Formula; Symmetry; System; observed; Method; Result
YLuTa2O8; P2; +2.4% biaxial strain in the (010) plane, other dimensions held; -; r2SCAN meta-GGA; "average nearest-neighbour interatomic distance 1.998 angstrom; shortest Ta–X distance (X in the first shell) 1.885 angstrom; maximum first-shell Ta–neighbour separation r_max 2.225 angstrom"
Ca3BN3; P4/mmm; +1.5% uniaxial strain along [100]; unstrained Ca3BN3 (P4/mmm): a = 3.549, c = 8.214 Å (diffraction); DFT (PBEsol); "c lattice constant 8.038 angstrom; ρ 2.841 g cm⁻³; average nearest-neighbour interatomic distance 1.895 angstrom; shortest N–X distance (X in the first shell) 1.353 angstrom; maximum first-shell N–neighbour separation r_max 2.509 angstrom; average lateral strain -0.318 %"
In2GaAs2Sb; Imm2; +1.5% biaxial strain in the (001) plane; -; DFT (PBE); "cell parameter a 4.437 angstrom; cell parameter along the b axis 4.460 angstrom; c lattice constant 18.33 angstrom; ρ 5.228 g cm⁻³; average nearest-neighbour interatomic distance 2.659 angstrom; shortest As–X distance (X in the first shell) 2.589 angstrom"
HfMoN2; P-6m2; at 15 GPa; -; AM05; "density of states within about 0.2 eV of the Fermi energy 0.277 states/eV per atom; ⟨vF⟩ 2.617 10⁵ m/s"
CdRuP2; R3m; -; -; DFT (PBE); ⟨vF⟩ 3.525 10⁵ m/s
Hf4CN3; Pmmm; -; -; MACE-MPA-0 (machine-learned potential); ΔHf -1.67 eV per atom
M'-type yttrium tantalate; -; -; volume = 12.21 Å³/atom (diffraction); MACE-MPA-0 (machine-learned potential); volume per atom 12.7 Å³/atom
GeSi5; P3m1; +2% biaxial strain in the (0001) plane, other dimensions held; -; WC; calculated smallest direct gap 0.373 eV
KLaSn2O6; P4/mmm; -; -; DFT (PBEsol); volume per atom 13.4 Å³/atom
ScNiSb; F-43m; on the lattice of ScPtSb; -; DFT (PBE); net magnetization 0.00 μB per atom
Mo3Ir3Ge2Si; P-6; -; -; DFT (PBEsol); density of states within about 0.2 eV of the Fermi energy 0.929 states/eV per atom
PbSiN2; P3m1; -; -; MACE-MPA-0+D3(BJ) (machine-learned potential); ΔHf -0.27 eV per atom